Computed values

Measurements on La2CoO4 (Cmce) find a volume of 13.50 Å³/atom (diffraction). Within r2SCAN+U, low-temperature tetragonal La2CoO4 is found to have a V/N of 14 Å^3/atom.
Within r2SCAN+rVV10, BaGe2O5 (space group Cmce, No. 64) is found to have a net magnetization of 0.0 Bohr magnetons per atom.
The (001) surface of Ag2HgSiSe4 (space group I-42m) was studied in r2SCAN+rVV10 (remark: may be polar), where its surface formation energy equals 1.1 J/m^2.
Ba2CoSi2O7 (space group P-421m) was studied in HSE06, where its highest Γ-point phonon frequency without LO–TO splitting (HSE06) equals 988 cm^-1, its IR intensity of the strongest mode (HSE06) equals 1629 km/mol per formula unit, its ΣI_IR/V (all modes, HSE06) equals 40.79 km/mol per Å³ and its HSE06 IR intensity ratio I_max/ΣI equals 22 %.